Ho3S2 (space group R-3m) was studied in r²SCAN (remark: 4f moments left out), where its magnetic moment per atom equals 0.21 Bohr magnetons per atom.
Within r²SCAN, Bi$_2$Ge$_3$O$_9$ (space group P6$_3$/m, No. 176) is found to have an atomic volume of 15.0 Å³/atom. In experiments on it, the volume is 14.86 Å³/atom (diffraction).
Ruddlesden-Popper barium orthostannate (space group I4/mmm, No. 139) (gap: HSE06, wavelength: 589, thickness: 500) was studied in r2SCAN with independent particles and HSE06's gap, at 589 nm, where its index of refraction at λ = 589 nm (if hν is below the direct bandgap) equals 1.979 and its optical birefringence at λ = 589 nm (provided ħω is below the direct bandgap) equals 0.043.
Y$_2$AlGe$_2$Si (space group Pnma, No. 62) was studied in r²SCAN, where its heat of formation equals -0.67 eV atom⁻¹.
a (201)-oriented SbAsTe$_3$ surface (space group C2/m, No. 12) was studied in r2SCAN+rVV10, where its specific surface energy equals 0.22 J m⁻².
Within HSE, Sr$_3$Ga$_3$N$_5$ (space group P$\bar{1}$, No. 2) is found to have a computed lowest direct bandgap of 2.56 eV.
Within HSE, 2H-silver gallium oxide (space group P6$_3$/mmc, No. 194) is found to have a computed lowest direct bandgap of 3.42 eV. In experiments on AgGaO2 (Pna21), the band gap is 2.2 eV (powder).
TbFe3B2 (space group P6/mmm, No. 191) was studied in r²SCAN, where its G-modulus equals 98 GPa and its Young's modulus of elasticity equals 243 GPa.
Within r²SCAN, Sc$_4$GeSe$_3$ (space group I4/mmm, No. 139) is found to have a heat of formation of -1.66 eV atom⁻¹.
ZnAlPS (space group Pmm2) was studied in HSE, where its computed E$_g$ equals 2.24 eV.
Ta3AlC (space group Cmcm) was studied in GGA-PBEsol, where its heat of formation equals -0.48 eV atom⁻¹.
a (102)-oriented ordered Hg$_{0.75}$Zn$_{0.25}$Te surface (space group I$\bar{4}$2m, No. 121) was studied in r²SCAN, where its specific surface energy equals 0.19 J m⁻².
Within r²SCAN, Cu2Al2Te3S (space group C2) is found to have an incompressibility of 62 GPa.
Within r2SCAN with the coupling to phonons, La$_2$Pd$_6$Zn (space group P$\bar{3}$m1, No. 164) is found to have a γ (r2SCAN, with SOC correction if any) of 6.38 mJ/(mol K²).
Within HSE06, with r2SCAN's spin-orbit correction, lead bromochloride (PbBrCl) (space group Pnma, No. 62) is found to have a computed photodiode E$_g$ of 3.64 eV.
NiAuBi$_2$ (space group P$\bar{3}$m1, No. 164) was studied in r²SCAN, where its R(58.4 nm) from TDDFT equals 3.1 %, its R(30.4 nm) from TDDFT equals 0.64 %, its attenuation length at a wavelength of 58.4 nm from time-dependent DFT equals 19.7 nm and its attenuation length at a wavelength of 30.4 nm from time-dependent DFT equals 15.1 nm.